First-principles data

| compound | space group | case | method | remark | result | experiment |
|---|---|---|---|---|---|---|
| Zn2In2N2SO | #6 | - | r2SCAN | - | average volume per atom 15.7 A^3/atom | - |
| C3HBrTe3 | P21/c | at 4 GPa | HSEsol+SOC | - | calculated E_g 1.01 eV | - |
| Nb2ReS4Se2 | #156 | - | rVV10 | - | electronic density of states near the Fermi level (within about 0.2 eV) 0.801 states/eV per atom; maximum local spin moment 0.401 μ_B | - |
| Zr2TiVS8 | #164 | at 4 GPa | r2SCAN+D3(BJ)+SOC | - | maximum local spin moment 1.289 μ_B; maximum absolute local orbital moment 0.016 μ_B | - |
| C6H6S6 | #14 | at 1.5 GPa | HISS | - | calculated direct band gap 3.886 eV | - |
| Ag3AsO4 | R3c | -0.5% uniaxial strain along [11-20] | HSE06 | - | calculated direct band gap 1.418 eV | unstrained Ag3AsO4 (P-43n): band gap = 1.55 eV (powder, diffuse reflectance) |
| Cu2ZnSnSe4 | I-42m | +4.5% shear strain between [110] and [001] | B3PW91 | doubtful: the step to a band edge, which was taken from another method's bands, may not hold here | calculated direct band gap 0.814 eV | unstrained Cu2ZnSnSe4 (I-4): band gap = 1.05 eV (single crystal, electrolyte electroreflectance) |
| Pd3In2Sn3 | #166 | at 5 GPa | r2SCAN | - | average volume per atom 19.5 A^3/atom | - |
| VCo6Ge | #123 | biaxially strained by -0.5% in the (001) plane | LDA | - | magnetization M 0.44 Bohr magnetons per atom | - |
| SrPdZnAsSb | #129 | - | vdW-DF | doubtful: it includes the strain energy of another functional's geometry | formation energy per atom -0.58 eV per atom | - |
| Cu5Ge | #155 | -0.75% uniaxial deformation along [11-20] | HSE06 | - | calculated E_g 0.00 eV | - |
| V6AlSn | #147 | - | PBEsol | - | formation energy per atom -0.13 eV per atom | - |